At the PET-OMAD-S (machine-learned potential) level, Sn4GeC3 (Cm, no. 8) (remark: doubtful: the cell and its end members may not have kept one structure) shows an energy of mixing ΔE_mix (reference states: SnGe and SnC, both in space group C2/m) of 166.3 meV per atom.
According to DFT (r2SCAN), FeRh2S4 (I4_1/amd, no. 141) has a cell parameter a of 6.785 Å and a lattice constant c of 9.596 Å.
According to GAM, Ni4Pd3Al (Fmmm, no. 69) has a magnetic moment of 0.31 μ_B/atom.
According to LAK, a Pb atom occupying an Al lattice site in ordered AlAs0.5Sb0.5 (I-42d, no. 122) (1 out of 20) has a calculated largest energy gap near the Fermi level of 1.119 eV.
At the HISS level, Rb substituting for Fr in FrScSe2 (P63/mmc) (1 in 8) shows a calculated largest energy gap near the Fermi level of 2.631 eV and a calculated occupied-unoccupied gap of 2.631 eV.
According to HISS, a (11-20)-oriented surface of BeCdSSe (P3m1, no. 156) (d_slab = 5.7 Å) has an IP of 6.63 eV.
According to N12, a Hf atom occupying a Sc lattice site (site 2 of 5) in Mg3Sc12Zr (P4/mmm, no. 123) (1 out of 24) has an average DOS within approximately ±0.4 eV of the Fermi level of 1.667 states/eV per atom.
According to PET-OMat-S (machine-learned potential), YRhZn2Cd2 (Imm2, no. 44) has a volume per atom of 18.5 Å3/atom.
According to DFT (r2SCAN), an Ir atom occupying a Ni lattice site in NiHgF6 (R-3, no. 148) (1 out of 4) has a total spin magnetic moment of the cell of 1 μB and a max. atomic spin moment ms of 0.858 μB.
At the HSEsol level, Sb substituting for Fe in Co2FeAl (Fm-3m) (1 in 8) (remark: doubtful) shows an average DOS within approximately ±0.4 eV of the Fermi level of 0.335 states/eV per atom and a spin polarization P close to the Fermi level of -14.98 %.
At the DFT (PBEsol) level, a (11-20)-oriented surface of ordered KHgAs0.5Sb0.5 (P3m1, no. 156) (d_slab = 4.7 Å) shows a CBM depth below vacuum of 2.49 eV.
At the DFT (r2SCAN) level, an As atom occupying a Mo lattice site in wolframite-type magnesium molybdate (P2/c, no. 13) (1 out of 4) shows a total spin magnetic moment of the cell of 1 μB and a max. atomic spin moment ms of 0.365 μB.
According to DFT (PBEsol), potassium azide (R-3m, no. 166) (remark: without LO-TO splitting) has a highest-frequency Γ mode without LO–TO splitting of 2153 cm⁻¹. In the lab, KN3 (I4/mcm) shows a highest zone-centre phonon of 2030 cm⁻¹ (powder, IR spectroscopy).
At the hybrid DFT (HSE06) level, an In atom occupying an Al lattice site in MoCuAl2 (P4/mmm, no. 123) (dopant: In, 12.5%) shows an average DOS within approximately ±0.4 eV of the Fermi level of 0.252 states/eV per atom, a spin polarization P close to the Fermi level of 24.63 %, a total spin magnetic moment of the cell of 2.776 μB and a max. atomic spin moment ms of 0.624 μB.
At the DFT (PBEsol) level, Ti2W2CrMoCo10 (Imm2, no. 44) shows an average DOS within approximately ±0.4 eV of the Fermi level of 1.075 states/eV per atom, a spin polarization P close to the Fermi level of 4.05 %, a max. atomic spin moment ms of 1.395 μB and an energy of mixing ΔE_mix (reference states: TiWMoCo5 and TiWCrCo5, both in space group Amm2) of -0.646 meV per atom.
At the hybrid DFT (HSE06) level, a (100) film of BaSrAu4 (about 7 Å thick ({11-20} on the underlying hexagonal axes), with Ni for the outermost Au) (remark: doubtful) shows a work function of 2.90 eV.
At the MS-PBEl level, a (11-20)-oriented surface of WC-type ZrSe (d_slab = 21.2 Å) shows an IP of 3.18 eV.
According to rVV10, trivanadium heptoxide (Pmmn, no. 59) has a cell parameter a of 5.425 Å, a b of 10.54 Å and a lattice constant c of 4.382 Å.
At the DFT (PBEsol) level, a neutral vacancy on the Zr sublattice in HfZrNbN3 (P-6m2, no. 187) (48-atom host supercell) shows an average DOS within approximately ±0.4 eV of the Fermi level of 0.292 states/eV per atom.
According to optB86b-vdW, Sb substituting for Ta in TaAs (I41md) (1 in 18) has a calculated occupied-unoccupied gap of 0.000 eV.
According to DFT (r2SCAN), a (010)-oriented surface of Sc3FeC4 (Immm, no. 71) (d_slab = 6.5 Å) has a magnetic moment of 0.18 μ_B/atom.
According to DFT (PBEsol), a Ru atom occupying a Fe lattice site in Nb2Fe3Co (R-3m, no. 166) (1 out of 12) has an average DOS within approximately ±0.4 eV of the Fermi level of 1.297 states/eV per atom, a spin polarization P close to the Fermi level of 1.93 %, a total spin magnetic moment of the cell of 9.59 μB and a max. atomic spin moment ms of 1.080 μB.
At the AM05 level, Cd substituting for Cu in CuBC4N4 (P-43m) (1 in 4) shows a total spin magnetic moment of the cell of 0.999 μB and a max. atomic spin moment ms of 0.040 μB.
According to HISS, NbIrCu4 (F-43m, no. 216) (remark: doubtful: the average over energy may be far from the value at the Fermi level itself, and can even change the other way) has an average DOS within approximately ±0.4 eV of the Fermi level of 0.119 states/eV per atom.
According to DFT (PBEsol), a Ti atom occupying a Cd lattice site in hexagonal cadmium selenide (dopant: Ti, 25%) has a total spin magnetic moment of the cell of 1.959 μB and a max. atomic spin moment ms of 1.463 μB.
At the SOGGA11 level, a neutral vacancy on the O sublattice (4-fold site) in BaNiSe2O8 (R-3, no. 148) (36-atom host supercell) shows a calculated occupied-unoccupied gap of 1.150 eV.
According to DFT (r2SCAN), a (10-10)-oriented surface of Sr6SiSn2 (P-62m, no. 189) (d_slab = 7.5 Å) has an avg. NN distance rNN of 3.240 Å, a slab thickness d between the centres of the outermost atoms of 6.922 Å and a minimum nearest-neighbour distance of 3.154 Å.
According to DFT (r2SCAN), ordered In0.8Ga0.2As0.2Sb0.8 (R3m, no. 160) has a cell parameter a of 4.515 Å and a lattice constant c of 55.38 Å.
At the hybrid DFT (HSE06) level, the (001) surface of BaTiS4 (C2/c) (13.9 Å film) shows a CBM depth below vacuum of 3.50 eV.
At the PET-OMAD-S (machine-learned potential) level, a P atom occupying a Se lattice site (site 1 of 3) in Cd5HgSe3Te3 (P3m1, no. 156) (1 out of 9) shows a substitution energy of 1.58 eV.
According to HISS, Fe3CuSb4Te4 (Pm, no. 6) (remark: not the ground state) has a max. atomic spin moment ms of 2.897 μB.
According to DFT (PBEsol), GaAl2P3 (P21) has a calculated largest energy gap near the Fermi level of 1.643 eV and a calculated occupied-unoccupied gap of 1.643 eV.